First-principles data

Co3NiAl4 in R3; PBEsol; DOS near E_F (about ±0.2 eV): 0.757 states/eV per atom
Al3In in Pm-3m, -1.5% biaxial strain in the (111) plane; PBE; DOS near E_F (about ±0.2 eV): 0.451 states/eV per atom; average Fermi velocity: 11.98 10⁵ m/s; E_strain: 2.504 meV/atom; mean in-plane stress (negative in compression): -1.614 GPa
ordered AlAs0.75Sb0.25 in Pmm2; r2SCAN; lowest optical phonon frequency at Γ (imaginary shown as negative): 72.58 1/cm
NiCu3 in R-3m; PBEsol; DOS near E_F (about ±0.2 eV): 0.509 states/eV per atom; average Fermi velocity: 5.480 10⁵ m/s
niobium phosphide (NbP) in I41md; PBE+D3(BJ)-ATM; elastic stiffness coefficient c44: 99.30 GPa; Poisson's ratio from the Hill-averaged bulk and shear moduli: 0.268; aggregate compressional wave velocity V_P: 7.242 km s⁻¹; v_t (polycrystal): 4.075 km s⁻¹; θ_D from the mean sound velocity: 540.7 K; vs experiment: C44 = 109 GPa (tetragonal non-centrosymmetric, single crystal, 77 K, ultrasound pulse-echo)
ordered Sc0.5In0.5N in C2/m, [001], [010] shear strain component = +1.5%; PBEsol; nearest-neighbor distance averaged over all atoms: 2.247 Å; smallest first-neighbour distance of nitrogen: 2.218 Å; longest N bond length in the first coordination shell: 2.345 Å
ordered NbSSe0.5Te0.5 in P3m1; PBE+D3(BJ); density: 6.093 g/cm3; nearest-neighbor distance averaged over all atoms: 2.561 Å; lattice parameter a: 3.394 Å; unit-cell edge length c: 12.47 Å; mean bond length between the Nb site and its 6 nearest neighbours: 2.580 Å
TaVO5 in P2/m, at 5 GPa; PBEsol; lattice parameter a: 6.327 Å; b lattice parameter: 3.567 Å; unit-cell edge length c: 7.400 Å; density: 6.272 g/cm3; nearest-neighbor distance averaged over all atoms: 1.814 Å; smallest first-neighbour distance of oxygen: 1.665 Å
Si4GeC3 in P-43m, -1% uniaxial strain along [111]; PW91; E_strain: 1.242 meV/atom; σ (uniaxial, tension positive): -3.049 GPa
Ta3MoSe6 in R3; PET-OMAD-S (machine-learned potential); Hill shear modulus: 62.11 GPa; Hill-averaged Young's modulus: 159.6 GPa; elastic stiffness coefficient c11: 161.5 GPa; elastic stiffness coefficient c12: 82.62 GPa; elastic stiffness coefficient c13: 104.8 GPa; elastic stiffness coefficient c33: 234.9 GPa
tetragonal tin monophosphide, biaxially strained by -2% in the (001) plane; PET-MAD-S 1.6 (machine-learned potential); V/N: 22 Å^3/atom
Ba2ZrTiO6 in P4/mmm, +0.5% uniaxial strain along [001]; rigid-ion Morse (force field); E_strain: 0.265 meV/atom; σ (uniaxial, tension positive): 1.217 GPa
K2HgTiTe4 in I-42m; mBJ; computed direct gap E_g,dir: 1.632 eV
SrSnO3 in P4/mbm, +1.6% biaxial strain in the (001) plane; rigid-ion Morse (force field); E_strain: 5.597 meV/atom; mean in-plane stress (negative in compression): 4.081 GPa
CaCdAsI in Pmm2; PBE+D4; computed direct gap E_g,dir: 1.427 eV
V2Mn3CoGa2 in R3m; PBEsol; V/N: 12 Å^3/atom